| compound | symmetry | system | expt. | method | remark | result |
|---|---|---|---|---|---|---|
| LaAg₂Sn₂ | P4/nmm | - | - | PET-OMAD-S (machine-learned potential) | - | shear modulus (Hill average) 15.50 GPa; Young's modulus (Hill average) 43.46 GPa; elastic constant C11 87.01 GPa; elastic constant C12 70.03 GPa; elastic constant C13 61.09 GPa; elastic constant C33 108.3 GPa |
| rhombohedral lead(II) zirconate | R3c | - | PbZrO3 (Pbam): volume = 14.25 Å³/atom (300 K, diffraction) | HSE06 | - | volume 14.6 Å³ per atom |
| RbSbO₂ | C2/c | (001) facet, film thickness 7.0 Å | - | r2SCAN | - | electron affinity 1.98 eV |
| ScRuSi | P6̄2m | substitutional bismuth impurity at the silicon site (9-fold site), 1 of 9 replaced | - | rMS-RPBEl | - | density of states within about 0.4 eV of the Fermi level 0.324 states/eV per atom |
| NbMo₂Pt | P4₂/mmc | - | - | PBEsol | - | lattice constant a 5.005 Å; lattice constant c 5.030 Å |
| neptunia | Fm3̄m | - | - | LDA (VWN) | - | largest spin moment on one atom 2.820 μB |
| MgBeGe₂P₄ | I4̄ | - | - | PBEsol | - | shear modulus (Hill average) 42.60 GPa; Young's modulus (Hill average) 108.1 GPa; elastic constant C11 115.4 GPa; elastic constant C12 57.22 GPa; elastic constant C13 58.63 GPa; elastic constant C33 122.0 GPa |
| NiAgZn4 | C2/m | (100) surface, 8.6 Å film | - | HSE06 | - | work function 3.54 eV |
| Ag2HgSI2 | Cmc21 | (100) surface, 20.3 Å film | - | HSE06 | - | surface energy 0.11 J/m² |
| InSb2Se | P-1 | - | - | PBEsol | - | energy of formation -0.16 eV per atom |
| RhPd₂In₆ | P3̄m1 | (0001) facet, film thickness 10.8 Å | - | WC | doubtful | density of states within about 0.2 eV of the Fermi level 0.494 states/eV per atom |
| iron(II) diphosphate | P2₁/c | (010) facet, film thickness 14.7 Å | - | r²SCAN+rVV10 | - | ionization potential 4.18 eV |